Computed values

When Y2ZrP3 (I4/mmm) is calculated with BEEF-vdW, the electronic density of states near the Fermi level (within about 0.2 eV) is 0.271 states/eV per atom.
We ran PBEsol on MgTe (F-43m) and found that its calculated E_g is 2.3 eV. In experiments on it, the band gap is 3.6 eV.
When ordered Ga0.2Al0.8As (I-4m2) is calculated with HLE16, the mean clamped-ion dielectric constant is 8.273 and the n_∞ (orientational average) is 2.876.
We ran PET-OMAD-S (machine-learned potential) on Hf2Pd3Pt3 (Fmmm) and found that its G_Hill is 101.9 GPa, its aggregate Young's modulus Y (VRH) is 262.2 GPa, its maximum phonon frequency at Γ (simulation cell) is 195.4 cm⁻¹, its energy relative to the composition-weighted average of HfPd3 and HfPt3 in their Pm-3m forms is -21.40 meV per atom, its ν_H is 0.287 and its longitudinal acoustic velocity (polycrystalline average) is 4.506 km s⁻¹.
When KN3 (R-3m) is calculated with PET-OMAD-S (machine-learned potential) (remark: without LO-TO splitting), the highest optical phonon frequency at Γ is 2140 cm⁻¹. In the lab, KN3 (I4/mcm) shows a highest zone-centre phonon of 2030 cm⁻¹ (powder, IR spectroscopy).
When RbSrH2F (P4/mmm) is calculated with CAM-B3LYP, the frequency of the lowest Γ-point optical mode (negative values denote imaginary frequencies) is -42.76 cm⁻¹.
We ran HISS on CsHS (R3m) and found that its calculated E_g is 4.7 eV.
We ran PBEsol on Ag4Pd2GaAl (P-6m2) and found that its electronic density of states near the Fermi level (within about 0.2 eV) is 0.393 states/eV per atom, its G_Hill is 29.37 GPa, its aggregate Young's modulus Y (VRH) is 81.52 GPa, its single-crystal elastic constant C11 is 171.4 GPa, its single-crystal elastic constant C12 is 120.2 GPa and its single-crystal elastic constant C13 is 85.02 GPa.
We ran sX-LDA on La3Tl3Se2STe3 (Cm) and found that its calculated E_g is 1.3 eV.
When MgCu2SiS4 (I-42m) (biaxially strained by +2.25% in the (001) plane, cell otherwise fixed) is calculated with PBEsol, the ε(0) is 10.
We ran PBEsol+SOC on HfV4Mo3 (P4/mmm) and found that its electronic density of states near the Fermi level (within about 0.2 eV) is 1.242 states/eV per atom.
When Na2MoO2S2 (C2/c) is calculated with HISS (remark: doubtful: it relaxed to a cell whose proportions differ from the given one's by over 8%), the calculated E_g is 3.4 eV.
When ordered CdS0.6Te0.4 (I-4m2) (-2.25% axial strain along [001] at fixed cross-section) is calculated with M11-L, the calculated E_g is 1.3 eV. Experiment gives CdS0.6Te0.4 (alloy) an optical gap of 1.54 eV (film, direct allowed transition, Tauc plot).
When CoAlSi (P21/m) (P = 9 GPa) is calculated with HSE03, the electronic density of states near the Fermi level (within about 0.2 eV) is 0.369 states/eV per atom.
We ran LDA on Mn2AlB2 MAB phase (Cmmm) (+3% biaxial strain in the (001) plane) and found that its net magnetization is 0.2 μ_B/atom.
When MoRu4Co (R3) (ε_biax = +0.8% in the (0001) plane) is calculated with PET-OMat-S (machine-learned potential), the strain-induced change in total energy is 2.796 meV per atom and the mean in-plane stress σ_∥ (positive = tensile) is 3.978 GPa.
When cubic spinel Zn2SiO4 is calculated with r2SCAN, the atomic volume is 10 Å³ per atom. Experiment gives Zn2SiO4 (R-3) a volume of 12.42 Å³/atom (diffraction).
We ran r2SCAN on stannite Cu2MnSnSe4 (ε_biax = -1% in the (001) plane) (remark: without LO-TO splitting) and found that its highest optical phonon frequency at Γ is 232 cm⁻¹.
We ran MS2 on Ta3Ga (Pm-3n) (remark: doubtful: it includes the strain energy of another functional's geometry) and found that its ΔE_f is -0.1 eV/atom.
When Sn7C (P-43m) ([001], [110] shear strain component = +3%) is calculated with HSE06, the electronic density of states near the Fermi level (within about 0.2 eV) is 0.178 states/eV per atom, the strain-induced change in total energy is 2.667 meV per atom and the shear stress component is 0.996 GPa.
When 1T-HfSe2 (-1.5% axial strain along [11-20] at fixed cross-section) is calculated with CAM-B3LYP, the calculated E_g is 3.5 eV. When unstrained HfSe2 (1T octahedral layered, P-3m1) is measured, the band gap is 1.13 eV.
We ran PBEsol+SOC on V6N (P-31m) and found that its electronic density of states near the Fermi level (within about 0.2 eV) is 1.377 states/eV per atom.
We ran r2SCAN+D3(BJ) on SnAsSe (Pnna) and found that its directionally averaged hole effective mass (harmonic mean) is 0.550 m_0 and its maximum phonon frequency at Γ (simulation cell) is 263.0 cm⁻¹.
When Be2ZnSe3 (Cc) is calculated with r2SCAN, the unit cell dimension a is 6.516 angstrom, the b-axis length is 11.32 angstrom, the unit-cell edge length c is 6.504 angstrom, the density ρ is 4.693 g/cm^3, the average nearest-neighbor distance is 2.265 angstrom and the angle between the a and c axes of the conventional cell is 109.1 degrees.
When LiTaOsGe (F-43m) is calculated with mBEEF, the average electron effective mass is 0.34 m_0.
We ran PET-OMAD-S (machine-learned potential) on SrPtZn (P-6m2) (remark: without LO-TO splitting) and found that its highest optical phonon frequency at Γ is 207 cm⁻¹.
We ran PBEsol on Ag4Al (Cmmm) and found that its longitudinal acoustic velocity (polycrystalline average) is 3.802 km s⁻¹, its polycrystalline transverse sound velocity is 1.552 km s⁻¹ and its Debye characteristic temperature from elastic data is 200.5 K.
We ran r2SCAN on layered hexagonal MgMoN2 (ε_biax = +1.6% in the (11-20) plane) and found that its strain perpendicular to the (11-20) plane is -0.677 %.
We ran r2SCAN on MgAl2Si2 (P-3m1) and found that its ΔE_f is 0.0 eV/atom.
We ran LDA on geikielite (MgTiO3) (ε_biax = +1% in the (11-20) plane) and found that its strain-induced change in total energy is 1.936 meV per atom and its mean in-plane stress σ_∥ (positive = tensile) is 3.084 GPa.
We ran PET-MAD-S 1.6 (machine-learned potential) on Ta2TiSi2C5 (P3m1) and found that its ΔE_f is -0.2 eV/atom.
We ran PBEsol on ZnIr2Te4 (Fd-3m) and found that its atomic volume is 25 Å³ per atom.